First-principles data

At the HSE06 level, VTi2O4 [Fdd2] shows a calculated band gap of 1.40 eV. At the r2SCAN+rVV10 level, AgBaTeF [P4/nmm] shows a calculated band gap of 2.07 eV. At the HSE06 level, YTe2 [C2/m] shows a calculated band gap of 1.52 eV. According to HSE06+D3, SnScCuS3 [Cmc21] has a calculated band gap of 1.66 eV. According to HSE06, lead sulfite [P21/m] has a calculated band gap of 4.36 eV. According to an optimally tuned hybrid with spin-orbit coupling, CaGeSe2 [Pm] has a calculated band gap of 1.10 eV. According to B3LYP, Zr8PtPb7O24 [P1] has a calculated band gap of 3.81 eV. At the HSE06 level, Be8MoSi7As12P4 [P1] shows a calculated band gap of 1.40 eV. At the HSE06 level, ordered In0.875Ga0.125As [F-43m] shows a calculated band gap of 0.43 eV. At the r2SCAN+rVV10 level, CdSrGeS4 [Ama2] shows a calculated band gap of 2.64 eV. Experiment gives CdSrGeS4 (Ama2) a band gap of 2.6 eV (powder). At the r2SCAN level, BaAu3Ge [I4mm] shows a calculated band gap of 0.00 eV. At the DD-r2SCANH level, LiC6O5N2H5 [P21/m] shows a calculated band gap of 5.54 eV.